Computed values

Compound; Symmetry; System; Theory; Remark; Result; experiment
ordered AlAs₀.₇₅P₀.₂₅; P4̄3m; -; DFT-PBEsol; -; volume 22 Å³ per atom; -
Ba₂Si₃ (barium silicide); Imm2; -; DFT-PBE; without LO-TO splitting; highest zone-center phonon frequency 418 cm⁻¹; -
Ba2Mn3As2O2; I-4m2; -3% uniaxial strain along [110], other dimensions held; DFT-PBEsol; -; "mean distance to the nearest neighbour 2.352 Å; shortest distance from Ba to its first shell of neighbours 2.710 Å; longest distance from Ba to its first shell of neighbours 2.718 Å"; -
intermetallic CoAgCu₂; Pmm2; +1.6% strain applied along the [001] axis; DFT-PBEsol; -; calculated band gap 0.0 eV; -
Al2 O5 Si1; Cmcm; -; SevenNet-l3i5 (machine-learned potential); -; volume 9 Å³ per atom; Al2 O5 Si1 (P-1): volume = 9.17 Å³/atom (diffraction)
cubic perovskite LaAlO₃; -; -; DFT-PBE; -; volume 11 Å³ per atom; volume = 11.11 Å³/atom (diffraction)
Ir3Co5; Cmm2; -; DFT-PBEsol; -; net magnetic moment 0.9 μB per atom; -
ordered TiSi₀.₅Ge₀.₅; P6̄m2; -; DFT (LDA); -; mean Fermi velocity 2.955 10⁵ m/s; -
Cd1 Hg6 Se3 Te4; R3m; -; PET-OMat-S (machine-learned potential); -; "elastic constant C44 12.25 GPa; Poisson's ratio (Hill average) 0.328; longitudinal speed of sound in a polycrystal 2.750 km/s; transverse speed of sound in a polycrystal 1.392 km/s; elastic Debye temperature 143.1 K"; -
Pb₂TiSnO₆ (lead titanium tin oxide); Amm2; -; optB86b-vdW; -; mean electron effective mass 0.36 electron masses; -
Ag₃Zn₃Ge₂ (silver zinc germanide); Pmm2; biaxially strained by +0.8% in the (001) plane; DFT-r2SCAN; -; volume 17 Å³ per atom; -
Na₂TaNbO₆ (sodium tantalum niobium oxide); P4/mmm; biaxially strained by -3% in the (001) plane; DFT-PBEsol; -; "energy relative to the unstrained cell 38.73 meV/atom; mean in-plane stress, positive in tension -17.86 GPa"; -
AlB2N3; P63/mcm; -; GW (G₀W₀@PBE); -; calculated band gap 4.5 eV; -
Cl1 Cr2 P1; R3m; using the Mg₂PCl cell parameters; rev-vdW-DF2; -; "density of states within about 0.2 eV of the Fermi level 0.372 states/eV per atom; mean Fermi velocity 1.665 10⁵ m/s; spin polarisation near the Fermi level 99.68 %; largest spin moment on one atom 3.801 μB"; -
Pd2SnGe; Pmn21; -2% uniaxial strain along [100]; revPBE; -; calculated band gap 0.0 eV; -
intermetallic CoCuAl₃; P3m1; biaxially strained by +2% in the (112̄0) plane; CHGNet 0.3.0 (machine-learned potential); -; volume 14 Å³ per atom; -
ordered Mg₀.₅Zn₀.₅O; Ima2; +2.25% strain applied along the [010] axis; DFT-PBEsol; -; "longest distance from O to its first shell of neighbours 1.996 Å; mean transverse strain -0.816 %"; -
Si2N2O; Cmc21; -0.5% biaxial strain in the (001) plane; DFT-PBE; -; "longest distance from Si to its first shell of neighbours 1.739 Å; strain normal to the (001) plane 0.128 %"; -
LaLuAl₂O₆ (lanthanum lutetium aluminum oxide); R32; biaxially strained by -2.4% in the (0001) plane; DFT-PBEsol; -; calculated band gap 4.6 eV; -
Ni2H; R-3m; -; DFT-PBE; -; net magnetic moment 0.1 μB per atom; -
fluorite MgF₂; Fm3̄m; -; r2SCAN+D3(BJ); "doubtful; without LO-TO splitting"; highest zone-center phonon frequency 423 cm⁻¹; MgF2 (P42/mnm): highest zone-centre phonon = 515 cm⁻¹ (polarized Raman scattering at room temperature)
Mg14AlCd; P-6m2; -; PET-MAD-S 1.6 (machine-learned potential); -; volume 22 Å³ per atom; -
Na6 O1 Se5; P3; -; MACE-MPA-0 (machine-learned potential); doubtful; "shear modulus (Hill average) 9.39 GPa; Young's modulus (Hill average) 24.34 GPa; Poisson's ratio (Hill average) 0.297; longitudinal speed of sound in a polycrystal 3.311 km/s; transverse speed of sound in a polycrystal 1.780 km/s; elastic Debye temperature 200.7 K"; -
Y3BiO4Se2; Amm2; +1% biaxial strain in the (010) plane; DFT-r2SCAN; -; volume 18 Å³ per atom; -
Ba2ZrNbO6; P4/mmm; -2.4% biaxial strain in the (100) plane; PET-OMAD-S (machine-learned potential); -; "energy relative to the unstrained cell 20.06 meV/atom; mean in-plane stress, positive in tension -9.981 GPa"; -
intermetallic AuAg; P6̄m2; -; EAM (force field); -; volume 17 Å³ per atom; -
TiMoSe2Te2; P3m1; on the lattice of WMoSe2Te2; DFT (LDA); -; density of states within about 0.2 eV of the Fermi level 0.433 states/eV per atom; -
intermetallic FeIr; R3̄m; biaxially strained by -1.5% in the (0001) plane; DFT-PBEsol; -; strain normal to the (0001) plane 0.664 %; -
YTaO₄ (yttrium tantalum oxide); I4̄m2; -; DFT-PBE; doubtful; mean electron effective mass 0.50 electron masses; -
YSc2GaN4; R-3m; -; DFT-PBEsol; -; "elastic constant C33 396.2 GPa; elastic constant C44 96.41 GPa; Poisson's ratio (Hill average) 0.281; longitudinal speed of sound in a polycrystal 7.810 km/s; transverse speed of sound in a polycrystal 4.308 km/s; elastic Debye temperature 633.2 K"; -
HfSn₃O₈ (hafnium tin oxide); P4̄m2; P = 4 GPa; HSE06@PBE; -; calculated band gap 2.7 eV; -
Sr₂NbTiO₆ (strontium niobium titanium oxide); P4/mmm; +1.6% strain applied along the [001] axis; PET-MAD-S 1.6 (machine-learned potential); -; "energy relative to the unstrained cell 2.699 meV/atom; uniaxial stress, positive in tension 4.252 GPa"; -